Simulation summary

GGA-PBE predicts that HfO2 [#137] ([001] axis strained uniaxially by +1%) has a lowest optical phonon at the zone centre (negative if imaginary) of 30.90 cm⁻¹ and a mean electronic relative permittivity of 5.003. When unstrained HfO2 (phase not stated) is measured, the electronic permittivity is 4 (refractive index squared).

SevenNet-0 (machine-learned potential) predicts that K3LiCr2O8 [#164] has a lowest optical phonon at the zone centre (negative if imaginary) of 34.12 cm⁻¹.

MACE-MPA-0+D3(BJ) (machine-learned potential) predicts that AlBiO3 [R-3] has a lowest optical phonon at the zone centre (negative if imaginary) of 102.0 cm⁻¹.

vdW-DF-C09 gives zinc-blende CdSe (+3% uniaxial deformation along [001], cell otherwise fixed) a lowest optical phonon at the zone centre (negative if imaginary) of 164.5 cm⁻¹.

PET-OMAD-S (machine-learned potential) gives ordered Mg0.5Zn0.5O [#65] a lowest optical phonon at the zone centre (negative if imaginary) of 66.98 cm⁻¹.

GGA-PBE gives LiOsSi2O6 [#225] a lowest optical phonon at the zone centre (negative if imaginary) of -303.8 cm⁻¹.

PET-MAD-S 1.6 (machine-learned potential) predicts that AlB6N4As3 [Cm] (remark: doubtful: it relaxed to a cell whose proportions differ from the given one's by over 8%) has a lowest optical phonon at the zone centre (negative if imaginary) of 87.33 cm⁻¹.

revPBE+D3(BJ) gives ordered AlAs0.5Sb0.5 [#160] (+1.6% (10-10) biaxial strain) a lowest optical phonon at the zone centre (negative if imaginary) of 59.14 cm⁻¹.

GGA-PBEsol predicts that tetragonal WO3 [#130] (at a pressure of 2 GPa) has a lowest optical phonon at the zone centre (negative if imaginary) of -85.61 cm⁻¹.

MACE-MPA-0 (machine-learned potential) gives ZrNb2CrN4 [#8] a lowest optical phonon at the zone centre (negative if imaginary) of 105.8 cm⁻¹.

DFT-LDA gives hcp Ni a lowest optical phonon at the zone centre (negative if imaginary) of 151.6 cm⁻¹.

DFT-LDA gives SnPtS4 [P2/m] (-2.25% biaxial strain in the (001) plane) a lowest optical phonon at the zone centre (negative if imaginary) of 105.2 cm⁻¹.

PBE+D3(BJ) predicts that CdTe ([001] axis strained uniaxially by +2.4%) has a lowest optical phonon at the zone centre (negative if imaginary) of 138.7 cm⁻¹.

GGA-PBEsol gives Ta4Al3Ru [Im-3m] a lowest optical phonon at the zone centre (negative if imaginary) of -104.2 cm⁻¹.

rVV10 gives vacancy-ordered double perovskite Cs2SnCl6 [Fm-3m] a lowest optical phonon at the zone centre (negative if imaginary) of 54.45 cm⁻¹.

CHGNet 0.3.0 (machine-learned potential) gives BN [F-43m] (+2% biaxial strain in the (001) plane) a lowest optical phonon at the zone centre (negative if imaginary) of 733.3 cm⁻¹.

r2SCAN meta-GGA gives Sr2MgWO6 [I4/m] (+2% biaxial strain in the (001) plane) a lowest optical phonon at the zone centre (negative if imaginary) of -67.50 cm⁻¹.

PET-OMAD-S (machine-learned potential) predicts that In6CrO12 [#148] has a lowest optical phonon at the zone centre (negative if imaginary) of -167.8 cm⁻¹.

GGA-PBEsol predicts that ordered In0.2Al0.8N [#166] ((0001) in-plane biaxial strain of -2.25%, no out-of-plane cell relaxation) has a lowest optical phonon at the zone centre (negative if imaginary) of 123.2 cm⁻¹, a mean electronic relative permittivity of 5.814, a long-wavelength refractive index (mean over directions) of 2.411 and a birefringence (extraordinary less ordinary index) of 0.093. Experiment gives In0.2Al0.8N (alloy, P63mc) an electronic permittivity of 4.57 (film, in the basal plane, 300 K, spectroscopic ellipsometry) and a size of the birefringence of 0.068 (film, at 413 nm, optically positive, spectroscopic ellipsometry).

DFT-LDA predicts that Si3Ge2Sn [#156] (+1.2% (0001) biaxial strain) has a lowest optical phonon at the zone centre (negative if imaginary) of 56.55 cm⁻¹.

MACE-MPA-0 (machine-learned potential) gives SrTi2HfO6 [#123] a lowest optical phonon at the zone centre (negative if imaginary) of -179.3 cm⁻¹.

MACE-MPA-0 (machine-learned potential) predicts that ordered Si0.5Ge0.5 [#51] (+2% (010) biaxial strain) has a lowest optical phonon at the zone centre (negative if imaginary) of 108.5 cm⁻¹.

GGA-PBEsol predicts that Hf2ZrTiO8 [#111] (-0.75% (001) biaxial strain) has a lowest optical phonon at the zone centre (negative if imaginary) of 100.1 cm⁻¹.

r2SCAN+rVV10 gives WZrS2Te2 [P-6m2] a lowest optical phonon at the zone centre (negative if imaginary) of 21.78 cm⁻¹.

SCAN gives HfTa [#123] a lowest optical phonon at the zone centre (negative if imaginary) of 35.30 cm⁻¹.

PET-OMat-S (machine-learned potential) gives ordered AlP0.5As0.5 [#160] a lowest optical phonon at the zone centre (negative if imaginary) of 86.51 cm⁻¹.

GGA-PBE gives tetragonal PbTiO3 [#99] ([001] axis strained uniaxially by -2.25%) a lowest optical phonon at the zone centre (negative if imaginary) of 95.76 cm⁻¹, a mean electronic relative permittivity of 6.270, a long-wavelength refractive index (mean over directions) of 2.504 and a birefringence (extraordinary less ordinary index) of -0.078. Experiment gives unstrained PbTiO3 (P4mm) an electronic permittivity of 6.25. Experiment gives unstrained PbTiO3 (tetragonal, P4mm) a refractive index of 2.75 (at 589 nm).

PET-OMat-S (machine-learned potential) predicts that Fe6GeAs [R-3m] has a lowest optical phonon at the zone centre (negative if imaginary) of 125.2 cm⁻¹.

PET-MAD-S 1.6+D3(BJ) (machine-learned potential) gives trigonal Te (+1% (0001) biaxial strain) a lowest optical phonon at the zone centre (negative if imaginary) of 87.38 cm⁻¹.

PBE+D3(BJ)-ATM gives wurtzite AlN [P63mc] a lowest optical phonon at the zone centre (negative if imaginary) of 236.5 cm⁻¹, a mean electronic relative permittivity of 4.513, a long-wavelength refractive index (mean over directions) of 2.124 and a birefringence (extraordinary less ordinary index) of 0.052. Experimentally, it has an electronic permittivity of 4.6 and a refractive index of 2.2.

SevenNet-l3i5 (machine-learned potential) predicts that Si3C5 [#215] (-2.25% (001) biaxial strain) has a lowest optical phonon at the zone centre (negative if imaginary) of 363.2 cm⁻¹.

GGA-PBE predicts that ordered In0.5Ga0.5P [#31] (-1.5% (001) biaxial strain) has a lowest optical phonon at the zone centre (negative if imaginary) of 60.82 cm⁻¹.